DFT results

* KRb2CsS4 (No. 5): G0W0@HSE06 lowest direct HSE06+G0W0 bandgap 4.64 eV, excess of the smallest direct quasiparticle bandgap over the fundamental one in one-shot GW from HSE06 0.09 eV
* Al2SrGe2 (No. 164): r2SCANh calculated smallest valence-to-conduction band separation at the same k-point 0.74 eV, density ρ 4.13 g/cm3
* CsFeSnS4 (Cm): r2SCAN+rVV10 net magnetic moment μ 0.00 Bohr magnetons per atom
* CdGa2SiN4 (I-4): HSEsol E_f -0.59 eV atom⁻¹
* FeMn2OF5 (No. 113), element: Mn: r2SCAN+U+V mean r2SCAN linear-response U 5.37 eV, average intersite interaction V with the ligands from r2SCAN linear-response theory 1.19 eV
* IrCoFeMn (No. 216): r2SCAN meta-GGA volume 12.9 Å3/atom
* BiTeI (P63mc): r2SCAN+D3 E_f -0.41 eV atom⁻¹ [experiment: BiTeI (P3m1): formation enthalpy -82.58 kJ/mol (298 K, EMF data of Aliev and Babanly 2008)]
* Eu2CaH6 (No. 189): r2SCAN meta-GGA largest site-resolved magnetic moment 6.60 μB, μ_0M_s 1.43 T, E(lowest non-FM order) − E(FM) 7 meV per magnetic atom
* AgInPo2 (I-42d): HSE06 hybrid DFT density ρ 7.09 g/cm3, decomposition energy ΔEd (compound minus competing phases) -15 meV/atom
* FeAlO3 (R3c): r2SCAN meta-GGA density ρ 4.72 g/cm3, decomposition energy ΔEd (compound minus competing phases) 39 meV/atom, cohesive energy 5.82 eV atom⁻¹
* Sc5N4 (R-3m): r2SCAN meta-GGA calculated bandgap 0.00 eV
* AlLiSiS4 (No. 7): r2SCAN+rVV10 net magnetic moment μ 0.00 Bohr magnetons per atom
* AgTaO3 (P-62m): r2SCAN meta-GGA density ρ 7.81 g/cm3, decomposition energy ΔEd (compound minus competing phases) 26 meV/atom, cohesive energy 6.08 eV atom⁻¹ [experiment: AgTaO3 (perovskite type): density 9.244 g/cm³ (X-ray cell volume)]
* Nb6Li3O11 (No. 164): r2SCAN meta-GGA largest site-resolved magnetic moment 0.17 μB, μ_0M_s 0.15 T, magnitude of the spin polarization at the Fermi level 95 %, E(lowest non-FM order) − E(FM) 0.1 meV per magnetic atom
* UCoO4 (No. 74): r2SCAN+U density ρ 8.12 g/cm3, decomposition energy ΔEd (compound minus competing phases) -26 meV/atom
* Ta5Ti4C8F2 (No. 156): r2SCAN+rVV10 density ρ 9.60 g/cm3, decomposition energy ΔEd (compound minus competing phases) 35 meV/atom, cohesive energy 7.82 eV atom⁻¹, density of states at the Fermi energy 0.30 per eV per atom
* Be2TiSi2 (No. 123): r2SCAN meta-GGA net magnetic moment μ 0.00 Bohr magnetons per atom
* cobalt trifluoride (CoF3) (No. 15): r2SCAN+U largest site-resolved magnetic moment 3.11 μB, μ_0M_s 0.00 T, E(lowest non-FM order) − E(FM) -130 meV per magnetic atom [experiment: CoF3 (rhombohedral VF3 type, R-3c): ordered moment 4.4 μB (for Co, neutron diffraction)]
* RuZr6As2 (No. 189): r2SCAN meta-GGA E_f -0.82 eV atom⁻¹
* strontium tungstate (SrWO4) (No. 141): r2SCAN with spin-orbit coupling VBM spin splitting (r2SCAN) 0.000 meV, αR (VBM, r2SCAN) 0.00 eV Å, spin splitting at the bottom of the conduction band with the r2SCAN meta-GGA 0.000 meV, r2SCAN Rashba coefficient αR at the CBM 0.00 eV Å, valence-band-edge valley splitting calculated with r²SCAN 0.000 meV
* CrCuRbF6 (No. 5): r2SCAN+U volume 15.0 Å3/atom
* matlockite-type gadolinium oxychloride: r2SCAN+rVV10 largest site-resolved magnetic moment 6.85 μB, μ_0M_s 0.00 T, E(lowest non-FM order) − E(FM) -4 meV per magnetic atom
* PdV6 (No. 148): DFT (PBE) density ρ 6.99 g/cm3, decomposition energy ΔEd (compound minus competing phases) 171 meV/atom, cohesive energy 5.06 eV atom⁻¹, density of states at the Fermi energy 1.26 per eV per atom
* K5CsO2I2 (No. 65): r2SCAN meta-GGA E_f -1.40 eV atom⁻¹
* V2MnO7 (No. 14), element: Li: r2SCAN+U V_avg for Li intercalation 3.51 V, Li insertion capacity 190 mAh/g
* AlOsMnCr (No. 216): r2SCAN meta-GGA largest site-resolved magnetic moment 3.48 μB, μ_0M_s 0.00 T, magnitude of the spin polarization at the Fermi level 0.0 %, E(lowest non-FM order) − E(FM) -197 meV per magnetic atom
* PdSi2S5 (No. 38): optB86b-vdW volume 24.3 Å3/atom
* SiClF3 (P21/c): r2SCAN+rVV10 volume 17.6 Å3/atom
* KLaSiS4 (P21): HSE06 hybrid DFT calculated smallest valence-to-conduction band separation at the same k-point 3.82 eV
* In3Ni4MnLi2 (No. 160): r2SCAN meta-GGA bulk modulus B 102 GPa
* MgEuGe (No. 62): r2SCAN meta-GGA energy released on O2 uptake 11.16 eV per molecule, relative mass taken up as O2 in the first step 6.4 %
* MnP-type rhodium germanide: r2SCAN meta-GGA density ρ 9.65 g/cm3, decomposition energy ΔEd (compound minus competing phases) -58 meV/atom, cohesive energy 5.22 eV atom⁻¹, density of states at the Fermi energy 0.46 per eV per atom [experiment: density 9.7 g/cm³ (orthorhombic)]